Simulation summary

| Formula | Symmetry | System | Method | Remark | Result | measured |
|---|---|---|---|---|---|---|
| NbWMo₂Se₈ | No. 8 | neutral Se vacancy (site 2 of 8), 24 atoms per supercell | r2SCAN+rVV10 | doubtful: the cells may differ in a second way, such as a distortion that only some of them made, so their differences needn't come from the stated change | density of states within about 0.4 eV of the Fermi level 0.322 states/eV per atom | - |
| RbH | No. 221 | - | HSE | - | calculated widest gap near the Fermi level 3.269 eV; calculated gap between filled and empty levels 3.269 eV | RbH (Fm-3m): band gap 4.91 eV (powder, optical transmission) |
| L12 TiPd3 | Pm-3m | - | SCAN | doubtful: the average over energy may be far from the value at the Fermi level itself, and can even change the other way | density of states within about 0.4 eV of the Fermi level 0.732 states/eV per atom | - |
| CdSnSCl2 | Cmcm | O substituting for Cl, 1 in 12 | MACE-MPA-0 (machine-learned potential) | doubtful: it includes the strain energy of another functional's geometry | substitution energy 0.26 eV | - |